{"compound": "TaCaO2N", "space_group": "Pmc2_1", "system": "structure relaxed at the r²SCAN level", "lab value": "TaCaO2N (orthorhombic perovskite, Pnma): band gap 2.4 eV (powder, diffuse reflectance)", "method": "GLLB-SC", "calculated minimum vertical gap between the valence and conduction bands [eV]": 3.18}
{"compound": "PbVO2(SeO3)F", "space_group": "Pbca", "method": "r2SCAN0", "calculated minimum vertical gap between the valence and conduction bands [eV]": 5.16}
{"compound": "In4Te3", "space_group": "Pnnm", "lab value": "band gap 0.46 eV", "method": "r2SCAN, corrected for spin-orbit coupling", "calculated minimum vertical gap between the valence and conduction bands [eV]": 0.34}
{"compound": "YK3F6", "space_group": "P2_1/c", "method": "vdW-DF3-opt2", "calculated minimum vertical gap between the valence and conduction bands [eV]": 6.62}
{"compound": "CTGS (TaGa3Ca3Si2O14)", "method": "r2SCAN0", "calculated minimum vertical gap between the valence and conduction bands [eV]": 7.28}
{"compound": "ZnCs2Ge3S8", "space_group": "P2_1/c", "method": "revPBE+D3", "remark": "it relaxed far from the starting structure", "calculated minimum vertical gap between the valence and conduction bands [eV]": 2.13}
{"compound": "jeppeite (K2Ti6O13)", "space_group": "C2/m", "system": "on the r2SCAN structure", "lab value": "band gap 3.5 eV (powder)", "method": "PBE0", "calculated minimum vertical gap between the valence and conduction bands [eV]": 5.32}
{"compound": "Eu2O6S", "space_group": "C2/c", "method": "r2SCAN0", "calculated minimum vertical gap between the valence and conduction bands [eV]": 4.42}
{"compound": "Li6Rb5B11O22", "space_group": "C2", "system": "structure relaxed at the r²SCAN level", "method": "QSGW", "calculated minimum vertical gap between the valence and conduction bands [eV]": 9.67}
{"compound": "TbScO3", "space_group": "Pnma", "system": "on the r2SCAN structure", "lab value": "TbScO3 (Pnma): band gap 5.61 eV (film, ellipsometry)", "method": "LAK", "remark": "4f levels left out", "calculated minimum vertical gap between the valence and conduction bands [eV]": 5.26}
{"compound": "CsIO3", "space_group": "R3m", "lab value": "band gap 4.2 eV (powder)", "method": "HSE06", "calculated minimum vertical gap between the valence and conduction bands [eV]": 4.56}
{"compound": "antifluorite PbMg2", "method": "r2SCAN", "calculated minimum vertical gap between the valence and conduction bands [eV]": 0.68}
{"compound": "RbSb", "space_group": "P2_12_12_1", "system": "using the r2SCAN-rVV10 relaxed structure", "lab value": "band gap 0.88 eV", "method": "G0W0 from r2SCAN", "calculated minimum vertical gap between the valence and conduction bands [eV]": 1.54}
{"compound": "NbSbO4", "space_group": "Pna2_1", "lab value": "band gap 3.12 eV (powder)", "method": "RPBE", "calculated minimum vertical gap between the valence and conduction bands [eV]": 2.91}
{"compound": "half-Heusler SnPtTi", "method": "HSEsol", "calculated minimum vertical gap between the valence and conduction bands [eV]": 2.25}
{"compound": "rock-salt KBr", "space_group": "Fm-3m", "system": "on the r2SCAN+rVV10 structure", "lab value": "band gap 7.4 eV", "method": "HSE06 with spin-orbit coupling", "calculated minimum vertical gap between the valence and conduction bands [eV]": 5.51}